First-principles data

Q: What does SG4 give for a neutral O vacancy (site 4 of 8) in Mg4CdZn3O8 in P1 (32-atom cell)?
A: The theoretical largest energy gap near the Fermi level is 1.657 eV and the theoretical highest occupied to lowest unoccupied eigenvalue gap is 1.657 eV.

Q: What does rVV10 give for Hg2Sb12Se7Te14 in P1 (close pair)?
A: The theoretical largest energy gap near the Fermi level is 0.404 eV and the theoretical highest occupied to lowest unoccupied eigenvalue gap is 0.000 eV.

Task: estimate the HSE06 result for Ag2Ga2Se3Po in C2.
Answer: theoretical largest energy gap near the Fermi level 0.979 eV and theoretical highest occupied to lowest unoccupied eigenvalue gap 0.979 eV

Q: What does r2SCANh give for Tl$_3$CO$_3$F in P6$_3$/m?
A: The theoretical largest energy gap near the Fermi level is 3.602 eV and the theoretical highest occupied to lowest unoccupied eigenvalue gap is 3.602 eV.

Q: What does r²SCAN give for Br-site Te (TeBr) (next to 2 Na and 4 Tl) in Tl$_3$NaBr$_4$ in Cmmm (12.5% Te doping) (remark: doubtful: the moment doesn't fit the electron count, so bands are partly filled on this k-mesh)?
A: The theoretical largest energy gap near the Fermi level is 1.459 eV and the theoretical highest occupied to lowest unoccupied eigenvalue gap is 0.000 eV.

Task: estimate the PBEsol result for a neutral Li interstitial in LiTl2GaF6 in P-3m1 (30-atom cell).
Answer: theoretical largest energy gap near the Fermi level 4.378 eV and theoretical highest occupied to lowest unoccupied eigenvalue gap 0.000 eV

Task: estimate the LAK result for HgAg$_2$SiS$_3$Se in Cm.
Answer: theoretical largest energy gap near the Fermi level 0.921 eV and theoretical highest occupied to lowest unoccupied eigenvalue gap 0.921 eV

Task: estimate the r²SCAN result for ZrSn4S2Se8 in P3m1.
Answer: theoretical largest energy gap near the Fermi level 0.872 eV and theoretical highest occupied to lowest unoccupied eigenvalue gap 0.872 eV

Q: What does HISS give for a neutral S-on-Pb antisite (site 2 of 2) in Pb3Sn3S4Se2 in P-1 (36-atom cell)?
A: The theoretical largest energy gap near the Fermi level is 0.773 eV and the theoretical highest occupied to lowest unoccupied eigenvalue gap is 0.773 eV.

Q: What does HSE06 give for a neutral Te vacancy (VTe) (next to 2 Be and 2 Zn) in Zn$_6$BeS$_4$Te$_3$ in Cm (supercell of 28 atoms)?
A: The theoretical largest energy gap near the Fermi level is 1.731 eV and the theoretical highest occupied to lowest unoccupied eigenvalue gap is 1.731 eV.

Task: estimate the LDA result for Cl substituting for Se (site 2 of 2) in RbKLi2Se2 in P4mm (1 in 8).
Answer: theoretical largest energy gap near the Fermi level 1.819 eV and theoretical highest occupied to lowest unoccupied eigenvalue gap 0.000 eV

Task: estimate the r²SCAN result for a neutral Cd vacancy (VCd) (site 3 of 4) in ZnCd$_4$S$_4$Se in Cm (supercell of 30 atoms).
Answer: theoretical largest energy gap near the Fermi level 1.483 eV and theoretical highest occupied to lowest unoccupied eigenvalue gap 0.000 eV

Q: What does HSE12 give for Al2B6N5P3 in P3m1?
A: The theoretical largest energy gap near the Fermi level is 1.121 eV and the theoretical highest occupied to lowest unoccupied eigenvalue gap is 1.121 eV.

Q: What does MS1 give for a neutral vanadium vacancy (Vac$_\text{V}$) in vanadium trichloride (VCl$_3$) in P$\bar{3}$1m (supercell of 24 atoms) (remark: doubtful)?
A: The theoretical largest energy gap near the Fermi level is 0.641 eV.
When VCl3 (R-3) is measured, the band gap is 2.08 eV (film, 1 layer, 4.3 K, scanning tunnelling spectroscopy).

Q: What does HSE06 give for Mn substituting for Ga (site 1 of 2) in hexagonal Ga2S3 in P61 (1 in 12)?
A: The theoretical largest energy gap near the Fermi level is 1.518 eV, the theoretical highest occupied to lowest unoccupied eigenvalue gap is 1.424 eV, the M$_{tot}$ per cell is 4 Bohr magnetons and the maximum atom-resolved spin moment is 4.406 Bohr magnetons.
In the lab, undoped Ga2S3 (α) shows an optical gap of 3.42 eV (77 K).

Task: estimate the r²SCAN result for In-site Pb (PbIn) in Al$_7$InAs$_8$ in Pmm2 (substitution level 1/4).
Answer: theoretical largest energy gap near the Fermi level 1.037 eV and theoretical highest occupied to lowest unoccupied eigenvalue gap 0.000 eV

Task: estimate the PBEsol result for a neutral Mg vacancy (VMg) in SnHfMg$_4$O$_8$ in F$\bar{4}$3m (supercell of 28 atoms).
Answer: theoretical largest energy gap near the Fermi level 2.255 eV and theoretical highest occupied to lowest unoccupied eigenvalue gap 0.000 eV

Q: What does PBEsol give for ThNa$_2$P$_2$ in P$\bar{3}$m1?
A: The theoretical largest energy gap near the Fermi level is 1.330 eV and the theoretical highest occupied to lowest unoccupied eigenvalue gap is 1.330 eV.

Task: estimate the r²SCAN result for P substituting for Sb (site 1 of 5) in Ga5Al2As2Sb5 in P1 (1 in 10).
Answer: theoretical largest energy gap near the Fermi level 0.466 eV and theoretical highest occupied to lowest unoccupied eigenvalue gap 0.466 eV

Q: What does HSE06 give for Se substituting for Cd in chalcopyrite CdSnAs2 in I-42d (1 in 8)?
A: The theoretical largest energy gap near the Fermi level is 0.466 eV and the theoretical highest occupied to lowest unoccupied eigenvalue gap is 0.466 eV.
Experiment gives undoped CdSnAs2 (I-42d) a band gap of 0.26 eV.

Q: What does LDA give for ZnBeSeTe in Pmm2?
A: The theoretical largest energy gap near the Fermi level is 1.303 eV and the theoretical highest occupied to lowest unoccupied eigenvalue gap is 1.303 eV.

Q: What does optB88-vdW give for a neutral S interstitial (S$_\text{i}$) in TiHfS$_4$ in P2$_1$/m (supercell of 36 atoms)?
A: The theoretical largest energy gap near the Fermi level is 0.466 eV and the theoretical highest occupied to lowest unoccupied eigenvalue gap is 0.466 eV.

Q: What does HSE06 give for Ta-site Mo (MoTa) in TaY$_3$O$_7$ in Cmcm (substitution level 1/4) (remark: doubtful)?
A: The theoretical largest energy gap near the Fermi level is 2.093 eV.

Task: estimate the r²SCAN result for SnGe$_2$N$_4$ in I$\bar{4}$2d.
Answer: theoretical largest energy gap near the Fermi level 1.496 eV and theoretical highest occupied to lowest unoccupied eigenvalue gap 1.496 eV

Task: estimate the HSE06 result for Ge-site Ga (GaGe) in CoMnTiGe in F$\bar{4}$3m (substitution level 1/8).
Answer: theoretical largest energy gap near the Fermi level 1.026 eV and theoretical highest occupied to lowest unoccupied eigenvalue gap 0.000 eV

Q: What does HSE06 give for Cd$_2$MgS$_3$ in Immm?
A: The theoretical largest energy gap near the Fermi level is 1.655 eV and the theoretical highest occupied to lowest unoccupied eigenvalue gap is 1.655 eV.

Q: What does RS-DDH give for O-site N (NO) (site 1 of 4) in ScLa$_3$O$_6$ in Cmc2$_1$ (substitution level 1/24) (remark: doubtful)?
A: The theoretical largest energy gap near the Fermi level is 2.865 eV.

Q: What does HSE06 give for Cl-site Se (SeCl) in ZnAg$_2$Cl$_4$ in I$\bar{4}$ (3.12% Se doping)?
A: The theoretical largest energy gap near the Fermi level is 2.002 eV, the theoretical highest occupied to lowest unoccupied eigenvalue gap is 1.516 eV, the M$_{tot}$ per cell is 1 Bohr magnetons and the maximum atom-resolved spin moment is 0.447 Bohr magnetons.

Task: estimate the PBEsol result for a neutral Br vacancy (VBr) in a sheet of YHBrI (supercell of 36 atoms).
Answer: theoretical largest energy gap near the Fermi level 1.997 eV and theoretical highest occupied to lowest unoccupied eigenvalue gap 0.747 eV

Task: estimate the HSE06 result for FeInB$_2$O$_6$ in R$\bar{3}$ (remark: not the ground state).
Answer: theoretical largest energy gap near the Fermi level 3.570 eV, theoretical highest occupied to lowest unoccupied eigenvalue gap 3.570 eV and maximum atom-resolved spin moment 4.248 Bohr magnetons

Q: What does WC give for Al-site Fe (FeAl) in β-dialuminium titanium pentaoxide in Cmcm (substitution level 1/12)?
A: The theoretical largest energy gap near the Fermi level is 0.942 eV and the theoretical highest occupied to lowest unoccupied eigenvalue gap is 0.942 eV.

Q: What does SCAN0 give for Al substituting for Ga (site 1 of 2) in YSc2Ga3N6 in C2/m (1 in 9)?
A: The theoretical largest energy gap near the Fermi level is 3.580 eV and the theoretical highest occupied to lowest unoccupied eigenvalue gap is 3.580 eV.